Calculated properties

orthorhombic O3 Sb1 Y1 (Pnma, #62) was studied in r2SCAN, where its theoretical density equals 5.82 g cm⁻³, its signed distance to the hull of all other phases (positive above) equals 151 meV atom⁻¹ and its atomization energy per atom equals 5.60 eV/atom.
tetragonal Cu1 Gd1 O1 Se1 (P4/nmm, #129) was studied in r2SCAN, where its mean atomic volume equals 16.7 Å^3/atom.
SrNi3O6 (P-31m) was studied in r2SCAN+rVV10, where its maximum on-site magnetic moment equals 1.55 μB, its magnetization equals 0.00 T and its min(E_non-FM) − EFM equals -6 meV per magnetic atom.
Within PBE, Pu3Rh9Pb2B4 (P6/mmm) is found to have a mean atomic volume of 15.8 Å^3/atom.
LuBeAlC2 (P3m1) was studied in r2SCAN, where its formation enthalpy equals -0.50 eV/atom.
V5F12 (P312) was studied in r2SCAN+U, where its formation enthalpy equals -3.06 eV/atom.
Within r2SCAN+rVV10, hexagonal Bi2 Cl1 K1 O3 (P6mm, #183) is found to have a theoretical density of 4.92 g cm⁻³, a signed distance to the hull of all other phases (positive above) of 145 meV atom⁻¹ and an atomization energy per atom of 3.71 eV/atom.
Within DD-RSH-CAM with spin-orbit coupling, tetragonal In1 Na1 Te2 (I4̄2d, #122) is found to have a calculated DD-RSH-CAM Eg(min. direct) − Eg(fundamental) of 0.00 eV.
Within the RPA on formation and cohesion (on PBEsol's orbitals), hexagonal NiSb is found to have an ACFDT-RPA formation energy of -0.29 eV/atom. In the lab, it shows a formation enthalpy of -66.2 kJ/mol (NiAs type, 298 K).
Within r2SCAN+rVV10, B-V₂O₅ (C2/c, #15) is found to have a theoretical density of 4.29 g cm⁻³, a signed distance to the hull of all other phases (positive above) of 19 meV atom⁻¹ and an atomization energy per atom of 5.93 eV/atom. In experiments on V2O5 (Pmmn), the density is 3.4 g/cm³ (given as relative density) and the cohesive energy is 5.6292 eV per atom (0 K).
Within HSEsol, tetragonal Ag1 B1 P4 Si2 (I4̄, #82) is found to have a formation enthalpy of -0.10 eV/atom.
KSbS2 (C2/c) was studied in HSE06+D3, where its calculated band-gap energy equals 2.06 eV. Measurements on KSbS2 (C2/c) find a band gap of 1.67 eV (polycrystal, 300 K, database entry flagged as not calculated).
SrLa3FeN4 (P4/nmm) was studied in PBEsol+Gutzwiller, where its Gutzwiller mass enhancement m*/m equals 1.90, its Gutzwiller linear specific-heat coefficient γ per f.u. equals 39.9 mJ/(mol K²) and its single-axis root-mean-square local moment of the most magnetic atom in the Gutzwiller approximation equals 1.97 μB.
rhombohedral B2 Eu3 O6 (R3̄m, #166) was studied in r2SCAN, where its formation enthalpy equals -2.98 eV/atom.
Within r2SCAN, orthorhombic N2 O1 Sr1 U1 (Pnma, #62) is found to have a magnetic moment of 0.00 μB/atom.
Within r2SCAN+U, tetragonal Ba5 Cr2 La2 O11 (I4/mmm, #139) is found to have a magnetic moment of 0.00 μB/atom.